First-principles data

DFT (PBEsol) predicts that HfTeF$_2$ (P4/mmm) (remark: doubtful) has an a of 4.104 Å.
DFT (PBEsol) predicts that NbRuCuAl (Pmmm) (+2.4% biaxial (001) strain at constant perpendicular cell length) has a mean density of states in a window of roughly ±0.2 eV centred on E$_F$ of 0.547 states/eV per atom, a mean Fermi velocity ⟨v$_F$⟩ of 4.787 10⁵ m/s and a ΔE vs. the undeformed cell of 22.40 meV atom⁻¹.
In the lab, BaZrO3 (perovskite, Pm-3m) shows a band gap of 5.0 eV (powder, optical spectroscopy). HSEsol gives barium zirconium oxide (BaZrO$_3$) (P6$_3$/mmc) a computed band gap of 4.62 eV.
r2SCAN+rVV10 gives RbV2O5 (Pmmn) (remark: doubtful: it includes the strain energy of another functional's geometry) a heat of formation of -2.60 eV per atom.
DFT (r2SCAN) predicts that Ti$_2$N$_2$O (Cmc2$_1$) has an atomic volume of 16.4 Å³/atom.
SCAN predicts that ZrSi$_5$C$_6$ (P3m1) has a computed E$_g$ (direct) of 1.179 eV.
DFT (PBEsol) gives indium(II) selenide (InSe) (I4/mcm) (-3% [001] uniaxial strain) a ΔE vs. the undeformed cell of 5.149 meV atom⁻¹ and a σ (uniaxial, tension positive) of -2.074 GPa.
DFT (PBEsol) gives Zn4P2S (P4/mmm) (remark: doubtful: it includes the strain energy of another functional's geometry) a heat of formation of 0.00 eV per atom.
MACE-MPA-0+D3(BJ) (machine-learned potential) predicts that BiSb$_3$SeTe$_5$ (R3m) (remark: without LO-TO splitting) has a highest phonon wavenumber at q = 0 (without LO–TO splitting) of 178 1/cm.
PET-OMat-S (machine-learned potential) predicts that Mn$_2$PtPd (Pmmm) (+2.4% [100] uniaxial strain) (remark: doubtful: it relaxed to a cell whose proportions differ from the given one's by over 8%) has an atomic volume of 15.2 Å³/atom.
DFT (PBEsol) gives Pt$_2$GaSb (Pmn2$_1$) (+1.2% equibiaxial strain in (001)) an a of 3.870 Å, a lattice parameter b of 6.078 Å, a c lattice constant of 6.065 Å, a ρ of 13.54 g/cm^3, a ⟨d$_{NN}$⟩ of 2.593 Å and a minimum distance from Sb to its nearest neighbors of 2.674 Å.
PET-OMAD-S (machine-learned potential) predicts that TaNb2N3 (P-6m2) has an atomic volume of 10.7 Å³/atom.
PET-MAD-S 1.6 (machine-learned potential) predicts that Hg5S3Se2 (R3m) (remark: without LO-TO splitting) has a highest phonon wavenumber at q = 0 (without LO–TO splitting) of 268 1/cm.
DFT (LDA) predicts that cubic CsSnBr3 (Pm-3m) (+1% biaxial strain in the (110) plane) (remark: doubtful: the gap is so narrow that the bands may be inverted) has an electron effective mass of 0.07 mₑ.
DFT (PBE) gives GaAlO3 (R-3) (+2.4% uniaxial strain along [0001]) a ΔE vs. the undeformed cell of 5.282 meV atom⁻¹ and a σ (uniaxial, tension positive) of 7.863 GPa.
DFT (PBEsol) gives Ga3AsSb2 (I-4m2) (+1.5% biaxial strain in the (001) plane) an a of 4.290 Å, a c lattice constant of 17.57 Å, a ρ of 5.417 g/cm^3, a ⟨d$_{NN}$⟩ of 2.580 Å, a minimum distance from Ga to its nearest neighbors of 2.524 Å and a first-shell Ga bond distance (max.) of 2.636 Å.
SevenNet-0 (machine-learned potential) gives CuTiO$_2$ (R3m) (remark: doubtful: it relaxed to a cell whose proportions differ from the given one's by over 8%) a lowest zone-centre optic mode frequency (negative when imaginary) of -75.24 1/cm.
DFT (PBE) gives HfNbTi$_2$O$_8$ (Cm) (remark: doubtful) a mean density of states in a window of roughly ±0.4 eV centred on E$_F$ of 0.345 states/eV per atom.
PET-OMAD-S (machine-learned potential) predicts that In$_2$GaNAs$_2$ (P3m1) has a single-crystal elastic constant C11 of 37.46 GPa, a single-crystal elastic constant C12 of 95.80 GPa, a single-crystal elastic constant C13 of 46.71 GPa, a single-crystal elastic constant C33 of 145.0 GPa and a single-crystal elastic constant C44 of 23.19 GPa.
WC predicts that IrPd2NiGe2 (P-4m2) (remark: doubtful: it includes the strain energy of another functional's geometry) has a heat of formation of -0.40 eV per atom.
DFT (PBEsol) gives AuCuSn$_8$ (C222) (+1% [100] uniaxial strain) a first-shell Au bond distance (max.) of 2.906 Å and an average Poisson strain of -0.366 %.
PET-OMAD-S (machine-learned potential) gives Hg4ZnTe5 (I-4m2) (+1.5% biaxial strain in the (110) plane) an atomic volume of 33.5 Å³/atom.
PET-MAD-S 1.6 (machine-learned potential) predicts that CdZnW$_2$O$_8$ (P2) has an atomic volume of 11.7 Å³/atom.
DFT (PBE) predicts that yttrium orthochromite (YCrO$_3$) (Pnma) (remark: not the ground state) has an atomic volume of 11.2 Å³/atom.
DFT (r2SCAN) predicts that SrGeSe$_3$ (R32) has a heat of formation of -0.78 eV per atom.
DFT (LDA) predicts that Ba$_2$CaTi$_3$O$_9$ (P4/mmm) (remark: doubtful) has a m$_h$* (harmonic average over directions) of 1.196 mₑ.
DFT (PBEsol) gives In$_4$P$_3$As (Cm) (remark: doubtful: the gap is so narrow that the bands may be inverted) a m$_h$* (harmonic average over directions) of 0.068 mₑ.
In experiments on Ba2FeMoO6 (Fm-3m), the ordered moment is 4.1 μB (for Fe, 10 K, neutron powder diffraction). DFT (PBEsol) gives Ba2FeMoO6 (barium iron molybdate) (P4/mmm) (P4/mmm atomic arrangement with 67% mixed pairs) a mean density of states in a window of roughly ±0.4 eV centred on E$_F$ of 0.315 states/eV per atom, a spin polarisation near the Fermi level of -38.07 %, a largest single-site spin moment (m$_{max}$) of 3.477 μ_B and an E − E(Fm$\bar{3}$m ordering) of 37.39 meV atom⁻¹.
In experiments on LaCoO3 (R-3c), the density is 7280 kg/m³ (298 K, from lattice constants). DFT (PBEsol) predicts that lanthanum cobaltate (LaCoO$_3$) (Imma) has an a of 5.337 Å, a lattice parameter b of 7.568 Å, a c lattice constant of 5.436 Å, a ρ of 7.437 g/cm^3, a ⟨d$_{NN}$⟩ of 2.017 Å and a minimum distance from Co to its nearest neighbors of 1.923 Å.
TPSS predicts that Ni$_8$GeSi$_7$ (Pm) has a mean density of states in a window of roughly ±0.4 eV centred on E$_F$ of 0.277 states/eV per atom.
DFT (PBEsol) gives La4Pb3 (I-43d) a mean density of states in a window of roughly ±0.4 eV centred on E$_F$ of 0.686 states/eV per atom.
DFT (r2SCAN) gives PbHgTe$_2$ (R$\bar{3}$m) a heat of formation of -0.24 eV per atom.